DFT results

Formula & Space group & Case & experiment & Method & Remark & Result \\
\hline
PbYAsI2 & P-6m2 & in the unit cell of YPbPI2 & - & revTPSS & - & computed energy gap 0.69 eV \\
NbC & F-43m & - & NbC (Fm-3m): bulk modulus = 296 GPa & PBEsol & - & compression modulus 219 GPa \\
Ti7C3N4 & I4mm & - & - & GFN1-xTB (tight binding) & - & mean atomic volume 9.5 Å^3/atom \\
AlGa2As3 & Imm2 & +1.6% (001) biaxial strain & - & PBEsol & - & lowest Γ-point phonon frequency excluding acoustic modes (imaginary reported as negative) 75.82 cm-1 \\
ZrNCl & R-3m & under an applied pressure of 1.5 GPa & ZrNCl (R-3m) at ambient pressure: volume = 17.29 Å³/atom (diffraction) & SevenNet-0+D3(BJ) (machine-learned potential) & - & mean atomic volume 17.0 Å^3/atom \\
GeSiO4 & Cmmm & -1% (100) biaxial strain & - & PBE & - & lowest Γ-point phonon frequency excluding acoustic modes (imaginary reported as negative) 179.8 cm-1; average ε∞ 3.873 \\
Bi2AlGa & P3m1 & +3% biaxial strain in (0001), no Poisson relaxation & - & PBEsol+D3(BJ) & doubtful & N(E) within ~0.2 eV of EF 0.054 states/eV per atom \\
rock salt TiN & - & - & - & r2SCAN & - & N(E) within ~0.2 eV of EF 0.401 states/eV per atom; mean Fermi speed 7.380 10⁵ m/s \\
BiAsO4 & I-4 & - & BiAsO4 (P21/c): volume = 13.35 Å³/atom (diffraction) & MACE-MPA-0 (machine-learned potential) & - & mean atomic volume 23.4 Å^3/atom \\
CoKF3 & P4/mmm & under an applied pressure of 6 GPa & CoKF3 (P4/mmm) at ambient pressure: ordered moment = 3.33 μB (powder, for Co, neutron diffraction) & SCAN & - & maximum local spin moment 2.667 Bohr magnetons \\
θ-Al2O3 & C2/m & - & volume = 9.37 Å³/atom (diffraction) & PW91 & - & mean atomic volume 9.7 Å^3/atom \\
Ge2OF2 & C2/m & - & - & r2SCAN+rVV10 & - & mean atomic volume 15.5 Å^3/atom \\